DFT results

1. CdLi₂P₂Zn [#160]: WC volume 17.1 Å³ per atom
2. demicheleite-(I) (BiIS): PET-MAD-S 1.6 (machine-learned potential) volume 32.5 Å³ per atom; vs experiment: volume 29.62 Å³/atom (diffraction)
3. GeMgO₆SnZn [#146]: PBEsol volume 10.7 Å³ per atom
4. HfS₂Si₂Zr [#74]: PBE volume 17.0 Å³ per atom
5. As4Sb4Se5STe6 [P-1]: PBE+D3(BJ) volume 26.7 Å³ per atom
6. CaSrO4 [I422]: PBE volume 13.2 Å³ per atom
7. NbO₄Sc [#88]: PBE volume 11.2 Å³ per atom
8. CoMnSb₂V₂ [#160]: PET-OMat-S (machine-learned potential) volume 16.5 Å³ per atom